Q: What does r2SCAN+rVV10 give for CoY6Br10 (P-1)?
A: The electron effective mass mn* (density of states) is 11 m0, the effective DOS Nc (T = 300 K) is 8.6e+20 per cm³, the gap to the next-higher conduction band in the same spin channel is 0.48 eV, the effective mass (holes) is 3.4 m0, the valence-band density-of-states effective mass is 2.8 m0 and the hole effective density of states (Nv) at room temperature is 1.2e+20 per cm³.

Task: estimate the r2SCAN result for Al3Ta3C (Fd-3m).
Answer: imaginary part of the interband dielectric function at 0.5 eV 43, imaginary part of the interband dielectric function at 0.75 eV 37, imaginary part of the interband dielectric function at 1 eV 36, imaginary part of the interband dielectric function at 1.25 eV 36, imaginary part of the interband dielectric function at 1.5 eV 30 and imaginary part of the interband dielectric function at 2 eV 22

Q: What does r2SCAN+U give for TlFeS2O8 (R-3)?
A: The net spin moment is 0.00 Bohr magnetons per atom.

Task: estimate the r2SCAN result for IrNaF6 (C2/m).
Answer: net spin moment 0.00 Bohr magnetons per atom

Q: What does r2SCAN give for Ca2Pt6ZnB (R-3m)?
A: The bare Drude plasma energy is 3.98 eV, the smallest eigenvalue of the unscreened plasma frequency tensor is 3.37 eV, the solar energy absorption of an opaque layer is 45 %, the luminous transmittance T_lum for a 10 nm thin film is 23 %, the width of the hyperbolic frequency range is 0.00 eV and the mean imaginary part of the interband dielectric function from 800 to 2500 nm is 23.

Task: estimate the r2SCAN shifted to the HSE06 gap result for LaMoO4F (C2/m).
Answer: refractive index extrapolated to infinite wavelength 1.81, high-frequency dielectric constant ε∞ 3.26, n at 589 nm 1.84, Δn (long-wavelength limit) 0.077, birefringence (λ = 589 nm) 0.083 and Vd 32

Task: estimate the r2SCAN+rVV10 result for MgSO4·5H2O (P-1).
Answer: shortest H–O distance 0.97 angstrom, shortest S–O distance 1.47 angstrom and shortest Mg–O distance 2.03 angstrom

Q: What does r2SCAN give for Y5CoRh4 (P4/mmm)?
A: The ρλ along the worst axis is 23.3 ×10⁻¹⁶ Ω m² and the spin polarization P of the electric current is 24 %.

Task: estimate the r2SCAN+rVV10 result for Y2ZrSb3 (I4/mmm).
Answer: mean energy of the filled antimony 5p states measured from the Fermi level -2.98 eV

Task: estimate the r2SCAN result for Sr2PbF8 (Cm).
Answer: principal component of the electric field gradient at the strontium site -6.85 ×10²¹ V/m², EFG asymmetry parameter η at the Sr site 0.36, Sr NQCC (absolute value) 50.5 MHz, Sr NQR frequency ν_NQR (highest line) 8.32 MHz, principal component of the electric field gradient at the lead site 23.5 ×10²¹ V/m² and EFG asymmetry parameter η at the Pb site 0.17

Q: What does r2SCAN give for RhCo4Sc5 (P4/mmm)?
A: The CIELAB lightness L* is 74, the redness (a*) is -1, the CIELAB b* (+ yellow, − blue) is -1 and the C* (CIELAB color) is 1.

Task: estimate the r2SCAN+rVV10 result for C5H3N3O5 (Pna2_1).
Answer: volume 9.9 Å³/atom
In the lab, it shows a volume of 10.66 Å³/atom (298 K, diffraction).

Q: What does r2SCAN+rVV10 give for ordered Cs0.8Rb0.2Cl (Immm)?
A: The number of 5p electrons per cesium atom in filled states is 6.0, the Cs 5p-band center vs. VBM (occupied states) is -5.80 eV, the number of 4p electrons per rubidium atom in filled states is 6.0, the Rb 4p-band center vs. VBM (occupied states) is -8.35 eV, the number of 3p electrons per chlorine atom in filled states is 5.8 and the Cl 3p-band center vs. VBM (occupied states) is -0.29 eV.

Q: What does r2SCAN+rVV10 give for C4H18N2O9P2 (P-1)?
A: The energy offset between the first and second valence bands is 0.01 eV.

Q: What does r2SCAN give for AuPdO2 (P6_3/mmc)?
A: The shortest Au–O distance is 2.02 angstrom and the shortest Pd–O distance is 2.11 angstrom.

Task: estimate the HSE06 result for ZrSc2K2Te6 (C2/m).
Answer: calculated energy band gap 1.00 eV